Computed values

compound; space group; case; functional; remark; result; observed
MgCdZn4Te6 (magnesium cadmium zinc telluride); P3m1; -; PBEsol; -; θD from the mean sound velocity 198.5 K; -
cubic SrTiO3; Pm-3m; +1.12% shear strain between [110] and [001]; PET-OMAD-S+D3(BJ) (machine-learned potential); -; "energy relative to the unstrained structure 0.518 meV/atom; shearing stress 1.283 GPa"; -
SrGa4O7 (strontium gallium oxide); C2/c; uniaxial strain ε = -0.8% along [001]; MACE-MPA-0+D3(BJ) (machine-learned potential); -; "energy relative to the unstrained structure 0.365 meV/atom; uniaxial stress (+ tensile, − compressive) -1.016 GPa"; -
TiCoAl2; P4/mmm; -; r2SCAN; -; magnetic moment per atom 0.4 Bohr magnetons per atom; -
MgPbCdCuTe4; P2/m; -; MACE-MPA-0 (machine-learned potential); -; lowest ω_opt(Γ) (< 0 if imaginary) -77.38 cm-1; -
Al2NP; Pmn2_1; -; PBEsol; -; bulk modulus B0 119 GPa; -
B2NP; Pmn2_1; -; PET-OMat-S (machine-learned potential); -; "G_Hill 193.2 GPa; Hill-averaged Young's modulus 450.1 GPa; ν (Hill average) 0.165; empirically estimated Vickers hardness 29.17 GPa; polycrystalline P-wave velocity 12.28 km/s; vt (polycrystal) 7.779 km/s"; -
Ta-Nb-Ni compound TaNbNi; Fmmm; -; r2SCAN+rVV10; -; N(E) within ~0.2 eV of EF 0.977 states/eV per atom; -
As4S5; P21/m; at 2 GPa; r2SCAN+D3(BJ); -; lowest ω_opt(Γ) (< 0 if imaginary) 37.72 cm-1; -
FeIrSi8; Cmmm; -; r2SCAN; -; θD from the mean sound velocity 543.0 K; -
TaNb2Mo3; Cmmm; -; mBEEF; -; V/N 16 Å^3/atom; -
Sn2Pb2S2TeSe; Pm; +2.4% strain along the [100] axis, no transverse cell relaxation; LDA; -; "energy relative to the unstrained structure 2.142 meV/atom; uniaxial stress (+ tensile, − compressive) 1.073 GPa"; -
scheelite-type scandium vanadate; -; -; PET-OMat-S (machine-learned potential); -; V/N 11 Å^3/atom; ScVO4 (I41/amd): volume 11.72 Å³/atom (diffraction)
Ba2RuSnO6 (barium ruthenium tin oxide); P4/mmm; -; r2SCAN; -; N(E) within ~0.2 eV of EF 0.197 states/eV per atom; -
pentacopper silicide; P-62m; -; HSE06; without LO-TO splitting; top zone-centre optical mode 277 cm-1; -
La-Y-Cd compound LaY2Cd; P4/mmm; in the LaY2In lattice; PBEsol; -; "N(E) within ~0.2 eV of EF 1.398 states/eV per atom; mean Fermi speed 2.477 10⁵ m/s; direction-averaged Drude plasma frequency 3.608 eV; in-plane Drude plasma frequency 3.706 eV; intraband plasma energy for polarisation parallel to the c axis 3.402 eV; bulk resistivity × MFP, directional mean 13.13 10⁻¹⁶ Ω m²"; -
CdZn4S4Se; R3m; -; PET-OMAD-S (machine-learned potential); -; formation energy -0.7 eV per atom; -
BaCaO2 (barium calcium oxide); P4/mmm; -; vdW-DF-cx; -; V/N 18 Å^3/atom; -
NaRhS2; R-3m; -; HSE06; -; formation energy -1.0 eV per atom; -
Zn2Cd2SeS2Te; Cm; -; HSE06; -; formation energy -0.7 eV per atom; -
Ta2MoAu; Fm-3m; -; PBEsol; -; "N(E) within ~0.2 eV of EF 0.701 states/eV per atom; mean Fermi speed 4.126 10⁵ m/s"; -
Sr2BeN2; I4/mmm; -; LDA; doubtful; static dielectric constant 17; -
Y-Cu-Sn compound YCuSn; P4/nmm; -; HSE06; -; "elastic stiffness constant C33 130.9 GPa; elastic stiffness constant C44 36.98 GPa; ν (Hill average) 0.268; polycrystalline P-wave velocity 4.457 km/s; vt (polycrystal) 2.508 km/s; θD from the mean sound velocity 295.8 K"; -
In2AsN; P4/mmm; at 8 GPa; LDA; -; lowest ω_opt(Γ) (< 0 if imaginary) -139.5 cm-1; -
Sr-Zn-Ag compound SrZn3Ag2; P6/mmm; -; SevenNet-0 (machine-learned potential); -; formation energy -0.2 eV per atom; -
Si6CSn2Ge3; C2; -1.6% isotropic strain within the (001) plane; HSE06; -; calculated bandgap energy 0.5 eV; -
spinel cadmium indate; -; -; HSE03; -; calculated Eg^dir 2.378 eV; -
Ba2ScO3Cl; P4/nmm; -; HSE06; -; calculated bandgap energy 4.9 eV; -
ZrTi3Te8 (zirconium titanium telluride); R-3m; -; LDA; -; V/N 27 Å^3/atom; -
NaSr2LaS4 (sodium strontium lanthanum sulfide); P2/m; -; PBEsol; -; electron effective mass 0.49 mₑ; -
Na3SbS4; I-43m; -; MACE-MPA-0 (machine-learned potential); -; V/N 24 Å^3/atom; Na3SbS4 (P-421c): volume 23.39 Å³/atom (diffraction)
YScSb2O8; I-4m2; -; MACE-MPA-0 (machine-learned potential); -; V/N 14 Å^3/atom; -